DFT results

## ordered AlSe₀.₅S₀.₅ (No. 164)
LDA results
formation energy: -0.8 eV per atom

## PtSnS₂Se₂ (No. 10)
LDA results
formation energy: -0.5 eV per atom

## theta-CuAl₂ (No. 140)
revPBE results
remark: doubtful: it includes the strain energy of another functional's geometry
formation energy: -0.1 eV per atom
experiment: formation enthalpy -9.75 kcal/mol (298 K)

## Ge₂Bi₂Te₅ (No. 8)
LDA results
remark: doubtful: it includes the strain energy of another functional's geometry
formation energy: -0.1 eV per atom
experiment: Ge2Bi2Te5 (P-3m1): formation enthalpy -210 kJ/mol, or -0.2418 eV/atom (powder, 298 K, EMF of concentration cells)

## In2AlPSb2 (Cm)
PBE results
formation energy: -0.2 eV per atom

## Ir₃TiO₈ (No. 65)
PBEsol results
formation energy: -1.4 eV per atom

## CuGaSSe (Cc)
PBE results
formation energy: -0.5 eV per atom

## ordered Sc₂Se₀.₅Te₂.₅ (No. 166)
rev-vdW-DF2 results
formation energy: -1.3 eV per atom

## Au₂K₃Rb₃O₂ (No. 115)
SevenNet-l3i5 (machine-learned potential) results
formation energy: -0.7 eV per atom

## TaWRu (P3m1)
PBEsol results
remark: doubtful: it includes the strain energy of another functional's geometry
formation energy: 0.2 eV per atom

## Y₂GdGe₄ (No. 63)
PBE+U results
formation energy: -0.8 eV per atom

## Be3CuO4 (Amm2)
SevenNet-0 (machine-learned potential) results
formation energy: -2.1 eV per atom